DFT results

According to r²SCAN, orthorhombic AcAu (Cmcm) has a V/N of 30.6 A^3/atom.
According to r²SCAN+rVV10, AgTi4S8 (P2/m) has a V/N of 19.0 A^3/atom.
According to r²SCAN, hexagonal Tb3CuGeO7 (P6_3) has a V/N of 12.2 A^3/atom.
At the r²SCAN+rVV10 level, 1T-zirconium diselenide (P-3m1) shows a V/N of 25.6 A^3/atom.
Experiment gives Sr2OI2 (Ibam) a volume of 31.09 Å³/atom (173 K, diffraction). According to r²SCAN+rVV10, orthorhombic Sr2OI2 (Ibam) has a V/N of 31.2 A^3/atom.
According to r²SCAN, tetragonal RbBiF4 (P4/mmm) has a V/N of 17.5 A^3/atom.
At the GGA-PBEsol level, PtAlSi (F-43m) shows a V/N of 16.2 A^3/atom.
According to r²SCAN, hexagonal SrCuAs (P6_3/mmc) has a V/N of 22.3 A^3/atom.
At the r²SCAN+rVV10 level, orthorhombic Na2MgZnP2 (Ibam) shows a V/N of 19.7 A^3/atom.
At the optB86b-vdW level, triclinic NaNbBr3Cl5 (P1) shows a V/N of 28.1 A^3/atom.
At the r²SCAN level, Ca3Ni2Se2 (R-3m) shows a V/N of 22.2 A^3/atom.
At the r²SCAN level, cubic Na2RhSb (F-43m) shows a V/N of 18.9 A^3/atom.
Experiment gives Ag2Te (P21/c) a volume of 22.58 Å³/atom (295 K, diffraction). At the HSE level, Ag2Te (Pbcm) shows a V/N of 28.8 A^3/atom.
At the r²SCAN+rVV10 level, RbKWO4 (C2/m) shows a V/N of 18.7 A^3/atom.
According to r²SCAN+rVV10, RbSbTe2 (Fd-3m) has a V/N of 36.8 A^3/atom.
Measurements on CaSc2S4 (Pnma) find a volume of 20.63 Å³/atom (diffraction). At the r²SCAN level, orthorhombic CaSc2S4 (Pnma) shows a V/N of 20.9 A^3/atom.
At the r²SCAN+rVV10 level, orthorhombic Cd3I4Cl2 (Pmmn) shows a V/N of 32.6 A^3/atom.
When Li2TeO4 (P4122) is measured, the volume is 10.82 Å³/atom (diffraction). According to r²SCAN, Li2TeO4 (C2/m) has a V/N of 11.1 A^3/atom.
At the r²SCAN+U level, trigonal rubidium lithium molybdate (P3) shows a V/N of 17.5 A^3/atom.
At the r²SCAN+rVV10 level, tetragonal GaSn2I5 (I4/mcm) shows a V/N of 35.6 A^3/atom.
According to GGA-PBEsol, ZrAlSb (Pnma) has a V/N of 20.7 A^3/atom.
At the r²SCAN level, Li4AgF5 (C2/m) shows a V/N of 9.8 A^3/atom.
At the GGA-PBEsol level, tetragonal Hf2Pb (I4/mmm) shows a V/N of 22.4 A^3/atom.
At the r²SCAN level, trigonal Ni2BeSi2 (P3m1) shows a V/N of 11.3 A^3/atom.